Computed values

| Compound | Symmetry | Case | experiment | Theory | Remark | top zone-centre optical mode [1/cm] |
|---|---|---|---|---|---|---|
| MgZnSSe | P3m1 | - | - | PBEsol | without LO-TO splitting | 378 |
| cubic perovskite YAlO$_3$ | Pm$\bar{3}$m | - | - | SevenNet-0 (machine-learned potential) | without LO-TO splitting | 781 |
| MgZn3S3Te | P3m1 | +1.5% uniaxial strain along [11-20] | - | PBEsol | without LO-TO splitting | 360 |
| rock-salt InN | - | under an applied pressure of 3 GPa | InN (F-43m): highest zone-centre phonon 457 cm⁻¹ (film, Raman scattering) | SevenNet-0 (machine-learned potential) | without LO-TO splitting | 290 |
| HfTaNbC$_3$ | P3m1 | - | - | MACE-MPA-0 (machine-learned potential) | without LO-TO splitting | 637 |
| tetragonal ZrO$_2$ | - | under uniaxial strain of +1% in the [001] direction | unstrained ZrO2 (tetragonal, P42/nmc): highest zone-centre phonon 648 cm⁻¹ (powder, Raman spectroscopy) | CHGNet 0.3.0 (machine-learned potential) | without LO-TO splitting | 587 |
| LaH2F | P4/mmm | - | - | PBEsol | without LO-TO splitting | 1181 |
| InAl$_5$As$_6$ | Pmm2 | - | - | PBEsol | without LO-TO splitting | 374 |
| BiTeCl | P6$_3$mc | under uniaxial strain of -0.75% in the [0001] direction | - | MACE-MPA-0+D3(BJ) (machine-learned potential) | without LO-TO splitting | 216 |
| Pb$_2$ZrNbO$_6$ | P4/mmm | - | - | SevenNet-l3i5 (machine-learned potential) | without LO-TO splitting | 693 |
| monoclinic InSe | - | under uniaxial strain of +2.25% in the [010] direction | unstrained InSe (gamma (layered), R3m): highest zone-centre phonon 227 cm⁻¹ (Raman) | PBE+D3 | without LO-TO splitting | 210 |
| LiPdGa$_2$ | Fm$\bar{3}$m | - | - | PET-OMat-S (machine-learned potential) | without LO-TO splitting | 336 |